Simulation summary

Task: estimate the r2SCAN+D4 result for ordered Cd0.75Zn0.25Se (R3m, no. 160) (keeping the Cd3ZnS4 lattice).
Answer: computed smallest direct gap 1.369 eV

Task: estimate the HSE06 hybrid DFT result for NaAgGa2S4 (I-42m).
Answer: computed smallest direct gap 2.437 eV

Q: What does HSE12s give for ordered Mg0.5Zn0.5S (I-42d, no. 122)?
A: The computed smallest direct gap is 4.060 eV.

Task: estimate the r2SCAN meta-GGA result for Ba2LaTaO6 (barium lanthanum tantalum oxide) (R-3, no. 148) (under biaxial strain of -2% in the (0001) plane).
Answer: computed smallest direct gap 4.334 eV

Task: estimate the HISS+SOC result for CdHg4Se5 (I-4).
Answer: computed smallest direct gap 0.371 eV and hole eff. mass (directional harmonic avg.) 0.077 m_e

Q: What does HSE06 hybrid DFT give for In2GaAl2As5 (R3m)?
A: The computed smallest direct gap is 0.999 eV.

As measured, unstrained YVO4 (I41/amd) has a band gap of 3.5 eV (host of activated phosphor).
Task: estimate the DFT (PBEsol) result for YVO4 (I41/amd) (+3% shear strain between [001] and [100]).
Answer: computed smallest direct gap 2.920 eV

Q: What does HSE06 hybrid DFT give for BaAgSeF (P4/nmm, no. 129) (uniaxial strain ε = +2% along [100])?
A: The computed smallest direct gap is 2.175 eV, the energy difference ΔE with respect to the unstrained lattice is 1.945 meV atom⁻¹ and the tension-positive uniaxial stress is 1.374 GPa.

Task: estimate the r2SCAN-L result for AuIrS2 (R-3m) (+2% uniaxial strain along [0001], other dimensions held).
Answer: computed smallest direct gap 1.362 eV

Task: estimate the HSE12s result for ordered Si0.5Ge0.5 (P-4m2, no. 115) (under uniaxial strain of +3% in the [100] direction, other dimensions fixed).
Answer: computed smallest direct gap 0.829 eV

When unstrained ScCuO2 (3-layer polytype, R-3m) is measured, the optical gap is 3.88 eV (powder, UV-vis absorption spectra).
Q: What does sX-LDA give for delafossite ScCuO2 (R-3m, no. 166) (uniaxial strain ε = -3.6% along [0001])?
A: The computed smallest direct gap is 4.076 eV.

Q: What does vdW-DF2 give for GaAl5As6 (gallium aluminum arsenide) (C222, no. 21) (keeping the GaAl5P6 lattice)?
A: The computed smallest direct gap is 1.692 eV.

Q: What does HSE06 hybrid DFT give for MgCdZn2TeSe3 (Cm, no. 8)?
A: The computed smallest direct gap is 2.165 eV.

Task: estimate the HSE06 hybrid DFT result for Ca2MgN2 (calcium magnesium nitride) (C2/m, no. 12) (+1% biaxial strain parallel to (001), zero out-of-plane strain).
Answer: computed smallest direct gap 1.157 eV, energy difference ΔE with respect to the unstrained lattice 1.889 meV atom⁻¹ and mean biaxial stress (tension positive) 1.692 GPa

Task: estimate the DD-r2SCANH result for LiCa2AlO4 (I-42m).
Answer: computed smallest direct gap 7.222 eV

Task: estimate the GW (G0W0 from HSE06) result for PbHg4Se4Te (I-4m2, no. 119) (keeping the CdHg4Se4Te lattice).
Answer: computed smallest direct gap 0.569 eV

Q: What does r2SCAN+rVV10 give for ordered Si0.25Ge0.75O2 (P2/m, no. 10)?
A: The computed smallest direct gap is 3.234 eV.

Q: What does r2SCAN0 give for ScPdP (scandium palladium phosphide) (F-43m, no. 216)?
A: The computed smallest direct gap is 2.141 eV.

Task: estimate the r2SCAN meta-GGA result for AgHg2AlSe4 (I-42m).
Answer: computed smallest direct gap 0.428 eV

Q: What does HSE06 hybrid DFT give for Ag2Ga2GeO6 (C2/m) (at 3 GPa)?
A: The computed smallest direct gap is 2.571 eV.

Q: What does DD-RSH-CAM give for BaGaH5 (barium gallium hydride) (P21, no. 4)?
A: The computed smallest direct gap is 5.418 eV.

Q: What does HSE06 hybrid DFT give for AgCdIrH6 (F-43m) (on the lattice of NaCdIrH6)?
A: The computed smallest direct gap is 4.266 eV.

When KTaO3 (Pm-3m) is measured, the smallest direct gap is 4.15 eV (295 K, spectroscopic ellipsometry).
Task: estimate the MGGAC result for KTaO3 (Pm-3m).
Answer: computed smallest direct gap 3.407 eV

Task: estimate the HSE06 hybrid DFT result for Sr2Bi2O7 (strontium bismuth oxide) (Imma, no. 74) (uniaxial strain ε = -1.6% along [001]).
Answer: computed smallest direct gap 1.989 eV, energy difference ΔE with respect to the unstrained lattice 2.078 meV atom⁻¹ and tension-positive uniaxial stress -2.779 GPa

Task: estimate the HSE06 hybrid DFT result for HgZn3S2Se2 (Pm, no. 6) (uniaxial strain ε = +3% along [100]).
Answer: computed smallest direct gap 1.679 eV, energy difference ΔE with respect to the unstrained lattice 6.342 meV atom⁻¹ and tension-positive uniaxial stress 2.961 GPa

Q: What does HSE06 hybrid DFT give for Al4NP2Sb (P-4m2, no. 115)?
A: The computed smallest direct gap is 0.799 eV.

Q: What does HSE06 hybrid DFT give for Ba2SeH2 (I4/mmm)?
A: The computed smallest direct gap is 2.977 eV, the isotropic shear modulus μ (Hill approximation) is 17.34 GPa, the Young's modulus (Voigt–Reuss–Hill average) is 44.75 GPa, the c11 is 79.37 GPa, the c12 is 11.01 GPa and the c13 is 19.12 GPa.

Task: estimate the HSE06 hybrid DFT result for ZnMoN2 (zinc molybdenum nitride) (P63mc, no. 186).
Answer: computed smallest direct gap 2.022 eV

Task: estimate the r2SCAN meta-GGA result for LiCdTeI (R3m, no. 160) (keeping the LiMgTeI lattice).
Answer: computed smallest direct gap 1.979 eV

Q: What does HSE06 hybrid DFT give for BaCdO2 (barium cadmium oxide) (P3121, no. 152) (keeping the BaZnO2 lattice)?
A: The computed smallest direct gap is 3.416 eV.

Q: What does HSE06 hybrid DFT give for InAl4PAs4 (R3m) (+1% biaxial strain in the (0001) plane)?
A: The computed smallest direct gap is 1.855 eV.

Q: What does r2SCAN meta-GGA give for ScInSb2S6 (R3m, no. 160) (+3% biaxial strain parallel to (0001), zero out-of-plane strain)?
A: The computed smallest direct gap is 0.966 eV.